Computed values

We ran PBEsol on Sr3MgGe2 (Pn-3m) and found that its maximum zone-centre vibrational frequency of the computational cell is 166.5 cm⁻¹.
When monoclinic Sn2ZrS2Se4 (C2/m, monoclinic) is calculated with r2SCAN+rVV10, the lowest zone-center optical phonon frequency (negative if imaginary) is 31.72 cm⁻¹.
When tetragonal VRb2F4 (I4/mmm, tetragonal) (+1% equibiaxial strain in (001)) is calculated with PBEsol, the average volume per atom is 17.0 Å³ per atom.
When rhombohedral AlGa2InSb4 (R3m, rhombohedral) is calculated with LDA, the formation energy per atom is -0.13 eV per atom.
When Ag2CdGeSe3Te (Cm) (+1.6% biaxial strain in the (010) plane, other dimensions held) is calculated with PBEsol (remark: without LO-TO splitting), the highest optical phonon frequency at Γ is 244 cm⁻¹.
When rhombohedral SZO (SrZrO3) (R3c, rhombohedral) is calculated with PBEsol, the ε_∞ (isotropic average) is 4.651, the orientationally averaged refractive index in the long-wavelength limit is 2.157 and the double refraction (n_e − n_o) is -0.034.
When orthorhombic Ti4C3O (Cmmm, orthorhombic) is calculated with PBEsol+DMFT, the calculated band gap is 0.00 eV.
We ran r2SCAN-L on Ti2Si (I4/mcm) and found that its formation energy per atom is -0.65 eV per atom.
We ran RPA@r2SCAN on trigonal Al3GaN3P (P3m1, trigonal) and found that its formation energy per atom is -0.93 eV per atom.
When NaVOCl4 (C2) (on the lattice of NaTaOCl4) is calculated with DD-r2SCANH+SOC, the calculated band gap is 3.37 eV.
We ran r2SCAN on RaBaSe2 (R-3m) and found that its lowest zone-center optical phonon frequency (negative if imaginary) is 62.22 cm⁻¹.
When WB2 (R-3m) is calculated with WC, the average volume per atom is 9.1 Å³ per atom. Experiment gives WB2 (P6/mmm) a volume of 8.03 Å³/atom (diffraction).
When monoclinic Zn2MgSeTeS (Cm, monoclinic) is calculated with PBEsol (remark: doubtful), the harmonic average of the effective mass of holes over crystal directions is 0.336 m_e.
We ran LDA on rhombohedral ordered Ga0.5Al0.5N (R-3m, rhombohedral) (uniaxially strained by +2.25% along [0001], zero transverse strain) and found that its energy relative to the unstrained structure is 8.398 meV/atom and its σ_uniaxial (tensile > 0) is 13.53 GPa.
When orthorhombic cesium lead bromide (CsPbBr3) (Cmcm, orthorhombic) (+2.4% equibiaxial strain in (010)) is calculated with r2SCAN, the average volume per atom is 39.1 Å³ per atom. In experiments on unstrained CsPbBr3 (Pnma), the volume is 39.66 Å³/atom (293 K, diffraction).
We ran PBEsol on tetragonal CuAg4Si (P4/mmm, tetragonal) and found that its average volume per atom is 17.4 Å³ per atom.